Computed values

1. lutetium monosulfide (LuS) (P-6m2): r2SCAN, from the Fermi surface ⟨ω$_p$⟩ 3.02 eV
2. In$_2$GeAs (P-4m2): r2SCAN, from the Fermi surface ⟨ω$_p$⟩ 3.85 eV
3. Ag$_4$Sn (P2$_1$/m): r2SCAN+rVV10, from the Fermi surface ⟨ω$_p$⟩ 6.28 eV
4. TiW$_3$ (Immm): r2SCAN, from the Fermi surface ⟨ω$_p$⟩ 5.71 eV
5. TlGeO$_3$ (Pm-3m): r2SCAN+rVV10, from the Fermi surface ⟨ω$_p$⟩ 4.45 eV
6. iridium ditelluride (IrTe$_2$) (Pnma): r2SCAN, from the Fermi surface ⟨ω$_p$⟩ 2.01 eV; vs measured: IrTe2 (P-3m1): plasma energy 4.84 eV (single crystal, in the basal plane, 300 K, reflectance)
7. YbPdSn$_2$ (Cmcm): r2SCAN, from the Fermi surface ⟨ω$_p$⟩ 3.85 eV
8. Sc$_3$Zr$_5$N (P3m1): r2SCAN, from the Fermi surface ⟨ω$_p$⟩ 2.07 eV